{"compound": "gadolinium fluorosulfide", "space_group": "P4/nmm, no. 129", "experimental value": "volume 16.75 Å³/atom (diffraction)", "method": "DFT-PBE", "atomic volume [A^3/atom]": 17.1}